DFT results

ZnSiF6 (R-3) | DFT (PBE) | cell volume per atom: 12.1 Å^3/atom
hexagonal CoB$_2$ (No. 191) | r2SCAN meta-GGA | cell volume per atom: 7.4 Å^3/atom
orthorhombic Ta$_3$O$_7$F (No. 65) | r2SCAN meta-GGA | cell volume per atom: 14.2 Å^3/atom
gamma-Nb$_5$Si$_3$ | r2SCAN meta-GGA | cell volume per atom: 16.2 Å^3/atom; vs measured: Nb5Si3 (I4/mcm): volume 15.91 Å³/atom (diffraction)
trigonal CsSb(PO$_4$)$_2$ (No. 147) | r2SCAN meta-GGA | cell volume per atom: 15.7 Å^3/atom; vs measured: volume 15.50 Å³/atom (293 K, diffraction)
orthorhombic Cs$_2$Pt (No. 62) | r2SCAN+rVV10 | cell volume per atom: 37.7 Å^3/atom
cubic Fe$_2$TiSi (No. 225) | DFT (PBE) | cell volume per atom: 11.5 Å^3/atom
orthorhombic KLi$_2$(OH)$_3$ (No. 40) | r2SCAN+rVV10 | cell volume per atom: 9.2 Å^3/atom
tetragonal Li$_3$CrH$_2$O$_2$ (No. 139) | r2SCAN meta-GGA | cell volume per atom: 7.8 Å^3/atom
hexagonal TiRh$_6$B$_3$ (No. 186) | DFT (PBEsol) | cell volume per atom: 11.6 Å^3/atom
tetragonal LiFeP (No. 129) | r2SCAN meta-GGA | cell volume per atom: 14.0 Å^3/atom
hexagonal Li$_3$La$_3$Tl$_2$In (No. 174) | r2SCAN meta-GGA | cell volume per atom: 27.7 Å^3/atom
orthorhombic Cs$_5$TlPo$_2$S (No. 38) | optB86b-vdW | cell volume per atom: 45.7 Å^3/atom
Cd2P2O7 (C2/m) | r2SCAN meta-GGA | cell volume per atom: 12.5 Å^3/atom; vs measured: Cd2P2O7 (P-1): volume 12.12 Å³/atom (292 K, diffraction)
tetragonal NbMn$_2$Ge$_2$ (No. 139) | r2SCAN meta-GGA | cell volume per atom: 15.0 Å^3/atom
NiAl2O4 (Imma) | r2SCAN+U | cell volume per atom: 9.3 Å^3/atom
Zr2B2Bi (P-6m2) | r2SCAN meta-GGA | cell volume per atom: 15.7 Å^3/atom
tetragonal Ag$_2$Se (No. 90) | r2SCAN+D4 | cell volume per atom: 22.5 Å^3/atom; vs measured: Ag2Se (P212121): volume 19.86 Å³/atom (290 K, diffraction)
BaWO4 (P3121) | DFT (PBE) | cell volume per atom: 19.4 Å^3/atom
orthorhombic LiAu$_3$S$_2$ (No. 72) | r2SCAN+rVV10 | cell volume per atom: 20.8 Å^3/atom
tetragonal Zr$_3$Co$_5$B$_2$ (No. 127) | r2SCAN meta-GGA | cell volume per atom: 12.5 Å^3/atom
tetragonal Ti$_2$MnRh$_5$B$_2$ (No. 127) | r2SCAN meta-GGA | cell volume per atom: 12.7 Å^3/atom
monoclinic RhMoCl$_6$ (No. 13) | r2SCAN+rVV10 | cell volume per atom: 22.6 Å^3/atom
Li2EuCd (Fm-3m) | r2SCAN meta-GGA | cell volume per atom: 23.6 Å^3/atom
rhombohedral Ga$_3$IrSe$_3$ (No. 160) | r2SCAN+rVV10 | cell volume per atom: 20.5 Å^3/atom
WBe2 (Fd-3m) | DFT (PBE) | cell volume per atom: 10.5 Å^3/atom
hexagonal RbKTe (No. 194) | r2SCAN meta-GGA | cell volume per atom: 39.9 Å^3/atom
monoclinic Cs$_2$MgTi$_5$O$_{12}$ (No. 5) | r2SCAN+rVV10 | cell volume per atom: 14.3 Å^3/atom
cubic Na$_3$TlCl$_4$ (No. 221) | r2SCAN+rVV10 | cell volume per atom: 25.6 Å^3/atom
monoclinic Fe(OH)$_3$·H$_2$O (No. 7) | r2SCAN+U+rVV10 | cell volume per atom: 6.9 Å^3/atom
KCdSb (P4/nmm) | r2SCAN meta-GGA | cell volume per atom: 32.2 Å^3/atom
hexagonal NaNb$_3$Se$_6$ (No. 189) | r2SCAN+rVV10 | cell volume per atom: 24.0 Å^3/atom